Calculated properties

Task: estimate the r2SCAN result for SrIr2 in Fd-3m.
Answer: largest atomic moment 0.26 μB, magnetisation 0.10 T, size of the spin polarisation at Fermi level 4 % and lead of parallel spins over the best other order 6 meV per magnetic atom

Q: What does r2SCAN+U give for Mg₄Mn₅(AsO₄)₆ in P2₁/c, monoclinic?
A: The largest atomic moment is 4.28 μB, the magnetisation is 0.00 T and the lead of parallel spins over the best other order is -8 meV per magnetic atom.

Task: estimate the r2SCAN result for ThCo₃Cu₂ in Amm2, orthorhombic.
Answer: largest atomic moment 1.62 μB, magnetisation 0.00 T, size of the spin polarisation at Fermi level 0.0 % and lead of parallel spins over the best other order -18 meV per magnetic atom

Task: estimate the r2SCAN result for ZnCoMnTe3 in Imm2.
Answer: largest atomic moment 4.32 μB, magnetisation 0.00 T and lead of parallel spins over the best other order -131 meV per magnetic atom

Q: What does r2SCAN+rVV10 give for CoFe(OH)4 in C2/m?
A: The largest atomic moment is 3.49 μB, the magnetisation is 0.00 T and the lead of parallel spins over the best other order is -119 meV per magnetic atom.

Q: What does r2SCAN+U give for LiFeF₆ in P4₂nm, tetragonal (remark: the magnetic order is undecided)?
A: The largest atomic moment is 2.50 μB, the magnetisation is 0.38 T and the lead of parallel spins over the best other order is 0.0 meV per magnetic atom.

Task: estimate the PBE result for RbUSe₂ in R-3m, rhombohedral.
Answer: largest atomic moment 2.53 μB, magnetisation 0.28 T, size of the spin polarisation at Fermi level 100 % and lead of parallel spins over the best other order 1 meV per magnetic atom

Task: estimate the r2SCAN+U result for NaCuMn₂F₈ in P-1, triclinic.
Answer: largest atomic moment 4.19 μB, magnetisation 0.63 T and lead of parallel spins over the best other order -42 meV per magnetic atom

Q: What does r2SCAN give for Y₂CrMoO₆ in P2₁/c, monoclinic?
A: The largest atomic moment is 2.30 μB, the magnetisation is 0.00 T and the lead of parallel spins over the best other order is -54 meV per magnetic atom.

Q: What does r2SCAN+rVV10 give for RbNiO₂ in Pmmn, orthorhombic (remark: the magnetic order is undecided)?
A: The largest atomic moment is 1.72 μB and the magnetisation is 0.00 T.

Q: What does HSE06 give for perovskite rubidium manganese fluoride in Pm-3m, cubic?
A: The largest atomic moment is 4.28 μB, the magnetisation is 0.00 T and the lead of parallel spins over the best other order is -30 meV per magnetic atom.

Task: estimate the r2SCAN result for Ra₂CmNbO₆ in Fm-3m, cubic (remark: the magnetic order is undecided).
Answer: largest atomic moment 6.33 μB, magnetisation 0.50 T and lead of parallel spins over the best other order 0.0 meV per magnetic atom

Task: estimate the r2SCAN result for Ba₄CoOS₄ in P4/nmm, tetragonal.
Answer: largest atomic moment 2.18 μB, magnetisation 0.00 T and lead of parallel spins over the best other order -143 meV per magnetic atom

Q: What does r2SCAN+U give for ferberite (FeWO4) in P2/c?
A: The largest atomic moment is 3.45 μB, the magnetisation is 0.00 T and the lead of parallel spins over the best other order is -5 meV per magnetic atom.
Measurements on FeWO4 (P2/c) find an ordered moment of 4.75 μB (for Fe, at 30 K, by neutron diffraction, on a powder).

Task: estimate the r2SCAN result for Sc₂HfFe₆ in Imma, orthorhombic.
Answer: largest atomic moment 2.51 μB, magnetisation 0.92 T, size of the spin polarisation at Fermi level 37 % and lead of parallel spins over the best other order 147 meV per magnetic atom

Q: What does PBE give for MnBe₄Zn in F-43m, cubic?
A: The largest atomic moment is 2.56 μB, the magnetisation is 0.55 T, the size of the spin polarisation at Fermi level is 67 % and the lead of parallel spins over the best other order is 94 meV per magnetic atom.

Task: estimate the r2SCAN result for Co₂AsS₃ in P2₁, monoclinic.
Answer: largest atomic moment 0.96 μB, magnetisation 0.14 T, size of the spin polarisation at Fermi level 100 % and lead of parallel spins over the best other order 14 meV per magnetic atom

Task: estimate the r2SCAN+U result for Mn₂OF₂ in C2/c, monoclinic.
Answer: largest atomic moment 4.08 μB, magnetisation 0.00 T and lead of parallel spins over the best other order -60 meV per magnetic atom

Q: What does r2SCAN+U give for CrAsO₄ (chromium arsenate) in P2₁/c, monoclinic?
A: The largest atomic moment is 2.39 μB, the magnetisation is 0.00 T and the lead of parallel spins over the best other order is -14 meV per magnetic atom.

Q: What does r2SCAN give for Na8Sr3MgNi4F24 in P1 (remark: the magnetic order is undecided)?
A: The largest atomic moment is 1.71 μB, the magnetisation is 0.00 T and the lead of parallel spins over the best other order is 0.0 meV per magnetic atom.

Q: What does r2SCAN give for NbCo2Be in Fm-3m?
A: The largest atomic moment is 1.20 μB, the magnetisation is 0.00 T, the size of the spin polarisation at Fermi level is 0.0 % and the lead of parallel spins over the best other order is -61.6 meV per magnetic atom.

Task: estimate the r2SCAN result for ThIn in I4₁/amd, tetragonal.
Answer: largest atomic moment 0.11 μB, magnetisation 0.06 T, size of the spin polarisation at Fermi level 6 % and lead of parallel spins over the best other order 15 meV per magnetic atom

Task: estimate the r2SCAN+rVV10 result for Li₂ReO₃ in R-3c, rhombohedral.
Answer: largest atomic moment 1.26 μB, magnetisation 0.00 T and lead of parallel spins over the best other order -309 meV per magnetic atom

Task: estimate the r2SCAN+U result for Li₃Cr₅MoF₁₈ in P321, trigonal.
Answer: largest atomic moment 3.15 μB, magnetisation 0.56 T and lead of parallel spins over the best other order -5.8 meV per magnetic atom

Task: estimate the r2SCAN result for Nb3Mn2FeB3 in Cmcm.
Answer: largest atomic moment 3.80 μB, magnetisation 0.00 T, size of the spin polarisation at Fermi level 0.0 % and lead of parallel spins over the best other order -190 meV per magnetic atom

Task: estimate the r2SCAN+U result for CsNaCrF₆ in F-43m, cubic (remark: the magnetic order is undecided).
Answer: largest atomic moment 1.64 μB, magnetisation 0.15 T and lead of parallel spins over the best other order 0.0 meV per magnetic atom

Task: estimate the r2SCAN result for Sr₄MnTe₅ in R-3m, rhombohedral.
Answer: largest atomic moment 4.59 μB, magnetisation 0.00 T and lead of parallel spins over the best other order -14 meV per magnetic atom

Q: What does r2SCAN give for CaFe4Au3O12 in Im-3?
A: The largest atomic moment is 3.70 μB, the magnetisation is 0.00 T, the size of the spin polarisation at Fermi level is 0.0 % and the lead of parallel spins over the best other order is -87 meV per magnetic atom.

Task: estimate the r2SCAN+rVV10 result for Cs₂FeAuBr₆ in I4/mmm, tetragonal.
Answer: largest atomic moment 3.77 μB, magnetisation 0.00 T and lead of parallel spins over the best other order -137 meV per magnetic atom

Task: estimate the PBE result for CeIr₂Si in I4₁/amd, tetragonal.
Answer: largest atomic moment 0.42 μB, magnetisation 0.07 T, size of the spin polarisation at Fermi level 58 % and lead of parallel spins over the best other order 1 meV per magnetic atom

Q: What does r2SCAN give for CdFeO₃ in Pnma, orthorhombic (remark: the magnetic order is undecided)?
A: The largest atomic moment is 3.19 μB, the magnetisation is 0.00 T, the size of the spin polarisation at Fermi level is 0.0 % and the lead of parallel spins over the best other order is -2.1 meV per magnetic atom.

Task: estimate the r2SCAN+rVV10 result for Rb₂Ni₂Br₃Cl₃ in P6₃/mmc, hexagonal.
Answer: largest atomic moment 1.50 μB, magnetisation 0.00 T and lead of parallel spins over the best other order -138 meV per magnetic atom